Computed values

Compound	Space group	Case	Theory	Remark	Result	experimental value
Hg3BeS4	P-43m, #215	at 0.5 GPa	rMGGAC	-	hole effective mass (harmonic mean over directions) 0.945 m0; median energy of optical transitions 6.095 eV	-
chromium ditelluride (CrTe2)	Pnnm, #58	-	r²SCAN	not the ground state	V/N 25.5 Å3/atom	-
palladosilicide (palladium silicide)	-	+1.5% uniaxial deformation along [11-20], cell otherwise fixed	SevenNet-0 (machine-learned potential)	-	strain energy 2.019 meV atom⁻¹; uniaxial stress σ (positive in tension) 2.889 GPa	-
oxygen (O)	P42/mnm, #136	at 1.5 GPa	HSE06+D3	-	magnetic moment per atom 1.00 Bohr magnetons per atom	-
AlAuSc	P-62c, #190	biaxial ε∥ = -0.8%, (10-10) plane	HSE06	-	mean density of states in a window of roughly ±0.4 eV centred on EF 0.320 states/eV per atom; average in-plane stress (tensile positive) -1.513 GPa	-
A15 tantalum	-	-	SevenNet-l3i5 (machine-learned potential)	-	K0 178 GPa	Ta (bcc, Im-3m): bulk modulus 194 GPa (ultrasonic)
ordered Ba0.75Ca0.25S	P4/mmm, #123	-	WC	-	computed band gap Eg 2.01 eV	-
PtZr2S3Se3	R3	-	HSE06+D3(BJ)	-	strong-absorption onset (α = 10 μm⁻¹) 1.926 eV; 589 nm reflectivity 43.32 %; refractive index at a wavelength of 589 nm 4.450; imaginary part of the refractive index at 589 nm 1.303; refractive index at a wavelength of 193 nm 1.925; imaginary part of the refractive index at 193 nm 1.806	-
InRe5	Cmmm, #65	-	SevenNet-l3i5 (machine-learned potential)	-	ΔHf 0.34 eV per atom	-
ZnHg2SSe2	P3m1	-	PET-OMat-S (machine-learned potential)	-	V/N 21.9 Å3/atom	-
SnZr4S10	C2/m, #12	using the Zr4SnSe10 cell parameters	LDA	-	computed band gap Eg 0.63 eV	-
BiY4S3	I4/mmm, #139	-	PET-OMat-S (machine-learned potential)	-	V/N 24.0 Å3/atom	-
Ga4In3P4As3	R3m, #160	biaxial ε∥ = -1.5%, (0001) plane	r²SCAN	-	strain energy 5.459 meV atom⁻¹; average in-plane stress (tensile positive) -2.456 GPa	-
PdY8	P-62m, #189	-	r²SCAN	-	mean density of states in a window of roughly ±0.2 eV centred on EF 1.269 states/eV per atom	-
CuTiB	P-3m1, #164	biaxial ε∥ = +3%, (0001) plane	r²SCAN	doubtful: the average over energy may be far from the value at the Fermi level itself, and can even change the other way	mean density of states in a window of roughly ±0.2 eV centred on EF 0.399 states/eV per atom	-
NaGeBiTe3	P3m1, #156	-	r²SCAN	-	electron band mass 0.21 m0	-
SnHf3	Pm-3n, #223	-	HSE12s	-	computed band gap Eg 0.00 eV	-
Nb5Ir7	Pmm2	+1.2% uniaxial strain along [010]	CHGNet 0.3.0 (machine-learned potential)	-	strain energy 0.673 meV atom⁻¹; uniaxial stress σ (positive in tension) 0.963 GPa	-
AgLaO3	Pm-3m, #221	-	MS-PBEl	-	ΔHf -1.48 eV per atom	-
AgNCO	P21/m, #11	-	r²SCAN	-	computed band gap Eg 2.19 eV	-
InS	P-3m1	-	revPBE0	-	computed Eg^dir 2.436 eV	InS (orthorhombic, Pnnm): smallest direct gap 2.58 eV (single crystal, 10 K, optical absorption)
In2Al2PAs3	Cmmm	-	PBEsol	-	ΔHf -0.09 eV per atom	-
MgCd2Se3	P3m1	-	PBEsol	-	ρ_calc 4.886 g/cm^3; avg. NN distance rNN 2.603 Å; unit cell dimension a 4.276 Å; cell length c 10.44 Å; average Se-site bond length (4 nearest neighbors) 2.616 Å	-
cubic antiperovskite Ca3GeO	Pm-3m, #221	biaxial ε∥ = +3%, (001) plane	HSE06	-	computed Eg^dir 0.295 eV	Ca3GeO (Imma): optical gap 0.8 eV (from a Tauc plot for a direct gap, at room temperature, by diffuse reflectance, on a pressed powder)